Calculated properties

| Crystal | Space group | Case | Theory | Result | lab value |
|---|---|---|---|---|---|
| NiAs-type CrTe | - | (11$\bar{2}$0) surface, 6.2 Å thick film | WC | magnetic moment 2.00 μB per atom | - |
| Sn2SeTe | P21/m | sheet, 2 layers | HSE06@PBE | calculated band gap 1.23 eV | - |
| epsilon-InSe | P$\bar{6}$m2, #187 | two-dimensional structure, thickness 1 layer | optB86b-vdW | calculated smallest direct gap 1.696 eV | InSe (P-6m2): optical gap = 1.9 eV (film, 2 layers, 300 K, photoluminescence) |
| LiAgGa2Te4 | I-4 | - | GGA-PBEsol | highest zone-centre vibration of the computed cell 333.1 cm⁻¹; energy of mixing from AgGaTe2 and LiGaTe2 in the I-42d structure 0.010 meV/atom | - |
| SiC | Pm, #6 | - | TPSS | density of states within about 0.4 eV of the Fermi level 0.100 states/eV per atom | - |
| Sn$_{3}$SiO$_{8}$ | R$\bar{3}$, #148 | neutral O vacancy (V$_{O}$) (next to 3 Sn), relative to the pure elements, supercell of 24 atoms | MACE-MPA-0+D3(BJ) (machine-learned potential) | formation energy 3.52 eV | - |
| LiNaC$_{2}$ | C2, #5 | neutral H interstitial (H$_{i}$), periodic cell with 24 atoms | rev-vdW-DF2 | calculated gap between filled and empty levels 1.116 eV | - |
| rock-salt InN | Fm-3m | (110) surface, 8.2 Å film | GGA-PBEsol | mean distance to the nearest neighbour 2.259 Å; distance between the film's outermost nuclei 6.508 Å; shortest distance between two atoms 2.204 Å | - |
| NiPdGe$_{2}$ | P2$_{1}$/m, #11 | - | GGA-PBE | density of states within about 0.2 eV of the Fermi level 0.349 states/eV per atom | - |
| Pt$_{3}$InAgO$_{8}$ | R3m, #160 | neutral O vacancy (V$_{O}$) (site 4 of 4), periodic cell with 26 atoms | LDA | calculated widest gap near the Fermi level 0.423 eV; calculated gap between filled and empty levels 0.423 eV | - |
| gamma-TiCu | P4/nmm | - | GGA-PBEsol | volume 13.8 Å³ per atom | volume = 14.22 Å³/atom (diffraction) |
| TiHfGeSi$_{3}$ | C2, #5 | (100) surface, 4.3 Å thick film | GGA-PBE | surface energy 1.40 J/m² | - |